First-principles data

Task: estimate the DFT-PBEsol result for Ga2BAs3(11-20) surface [#156] (7.7 Å film).
Answer: electron affinity 4.25 eV

Task: estimate the DFT (r2SCAN) result for PtMg2Li(1 1 0) surface [#225] (4.5 Å film).
Answer: density of states within about 0.2 eV of the Fermi level 0.512 states/eV per atom

Task: estimate the DFT-PBEsol result for CrPtTe2 [P-3m1].
Answer: lattice constant c 5.572 Å, density 9.880 g/cm³, mean distance to the nearest neighbour 2.764 Å and shortest distance between two atoms 2.757 Å

Q: What does DFT-PBEsol give for a neutral Al vacancy defect (VAl) (site 4 of 4) in Al4As3Sb [#8] (under +1.2% of biaxial strain in the (10-10) plane (on the ordered crystal's own axes), 32-atom cell, from the pure elements) (remark: doubtful)?
A: The formation energy is 3.11 eV.

Q: What does PBE+D3(BJ) give for TaZrTe2S2 [P2/m]?
A: The density is 6.978 g/cm³, the mean distance to the nearest neighbour is 2.602 Å, the lattice constant a is 6.221 Å, the lattice constant b is 3.526 Å, the lattice constant c is 6.436 Å and the β of the conventional cell is 94.58 °.

Task: estimate the DFT-PBEsol result for AlCuCo(1 1 0) surface [#216] (3.9 Å film).
Answer: magnetic moment 0.22 μB per atom

Q: What does DFT-PBE give for GeSiC2(11-20) surface [#160] (4.8 Å film)?
A: The surface energy is 1.70 J/m².

Q: What does DFT-PBEsol give for GaFe2N(1 0 0) surface [#4] (4.1 Å film)?
A: The mean distance to the nearest neighbour is 1.896 Å, the distance between the film's outermost nuclei is 2.680 Å and the shortest distance between two atoms is 1.845 Å.

Q: What does DFT-PBEsol give for the (10-10) surface of NiAs-type ScTe [P63/mmc] (7.0 Å film)?
A: The surface energy is 0.68 J/m².

Task: estimate the WC result for KCsF2 [#123].
Answer: calculated band gap 5.13 eV

Task: estimate the LAK result for a substitutional Sb impurity at the Pb site (SbPb) (site 3 of 3) in Pb3MgO4 [#99] (1 in 12) (remark: doubtful: it includes the strain energy of another functional's geometry).
Answer: substitution energy 1.12 eV

When In (I4/mmm) is measured, the mean surface energy is 0.63 J/m² (generally measured just below the melting point).
Task: estimate the PBEsol+SOC result for In(0001) surface [#194] (19.0 Å film) (remark: doubtful: it includes the strain energy of another functional's geometry).
Answer: surface energy 0.43 J/m²

Q: What does DFT (LDA) give for Al4GaP5(1 0 0) surface [#44] (3.9 Å film)?
A: The electron affinity is 3.98 eV.

Q: What does DFT-PBEsol give for AlZnMn2(1 1 0) surface [#123] (7.7 Å film)?
A: The density of states within about 0.2 eV of the Fermi level is 0.813 states/eV per atom, the spin polarisation near the Fermi level is -33.12 % and the largest spin moment on one atom is 2.915 μB.

Task: estimate the DFT (r2SCAN) result for NbSi2 [#153].
Answer: lattice constant a 4.793 Å and lattice constant c 6.575 Å

Task: estimate the PET-OMAD-S (machine-learned potential) result for YLuAsBi [R3m].
Answer: lowest optical phonon at the zone centre (negative if imaginary) 84.98 cm⁻¹

As measured, bulk ZnAs (Pbca) has a band gap of 0.9 eV (diffuse reflectance).
Q: What does DFT-PBE give for CdSb-type ZnAs(0 1 0) surface (11.0 Å film)?
A: The calculated band gap is 0.76 eV.

Q: What does DFT-PBE give for NiPtFe2(0 1 0) surface [#12] (5.4 Å film)?
A: The density of states within about 0.2 eV of the Fermi level is 0.958 states/eV per atom, the spin polarisation near the Fermi level is -62.19 % and the largest spin moment on one atom is 3.005 μB.

Q: What does DFT-PBEsol give for Li3Ga2AlO6 [C2/m]?
A: The electron effective mass is 0.45 electron masses.

Q: What does HSE06@PBE give for ZnCd2S2Se(1 0 0) surface [#44] (4.1 Å film)?
A: The calculated band gap is 3.16 eV.

Q: What does PET-OMAD-S (machine-learned potential) give for Pd5Ti3 [#123]?
A: The formation energy is -0.63 eV per atom.

Task: estimate the DFT-PBE result for alpha-ZrSi(1 0 0) surface (3.5 Å film).
Answer: surface energy 2.29 J/m²

Task: estimate the DFT-PBEsol result for a substitutional Bi impurity at the Si site (BiSi) in B20 NiSi [#198] (6.25% Bi).
Answer: lattice constant a 4.585 Å, mean distance from the doped site to its 7 nearest neighbours 2.787 Å and change in volume per atom 6.485 %

Measurements on Mg0.5Zn0.5O (alloy) find a band gap of 4.5 eV (film, metastable solid solution).
Q: What does DFT (LDA) give for a neutral interstitial Cu atom (Cu_i) in ZnMgO2 [#8] (32-atom cell)?
A: The calculated widest gap near the Fermi level is 1.180 eV and the calculated gap between filled and empty levels is 0.000 eV.

Task: estimate the DFT-PBE result for PbGe3STe3 [#6] (remark: doubtful: it includes the strain energy of another functional's geometry).
Answer: formation energy -0.14 eV per atom

Q: What does DFT-PBEsol give for Hf6CN5 [#12]?
A: The volume is 11.5 Å³ per atom.

Task: estimate the DFT-PBEsol result for Bi8K3Rb [#115].
Answer: density 7.359 g/cm³, mean distance to the nearest neighbour 3.449 Å, lattice constant a 6.550 Å, lattice constant c 9.860 Å, mean distance from K to its 16 nearest neighbours 3.963 Å and mean distance from Rb to its 16 nearest neighbours 3.979 Å

Q: What does vdW-DF2 give for VTiO4(0 1 0) surface [#65] (13.2 Å film)?
A: The magnetic moment is 0.17 μB per atom.

Task: estimate the PBE+D3(BJ) result for a free-standing 2D crystal of SnTiS2Se2 [#6] (2 layers) (remark: doubtful).
Answer: work function 5.85 eV

Task: estimate the DFT-PBE result for Al substituting for Si in SnSiGe2 [R3m] (1 in 7).
Answer: substitution energy -0.22 eV

Q: What does MS2 give for N substituting for O (next to 2 Ge and 1 Sn) in ZrSnGeSiO8 [Pm] (6.25% N)?
A: The net spin moment of the cell is 1 μB and the largest spin moment on one atom is 0.610 μB.

Task: estimate the DFT-PBEsol result for MoZrN2(11-20) surface [#187] (8.9 Å film).
Answer: mean distance to the nearest neighbour 2.100 Å, distance between the film's outermost nuclei 7.587 Å and shortest distance between two atoms 2.022 Å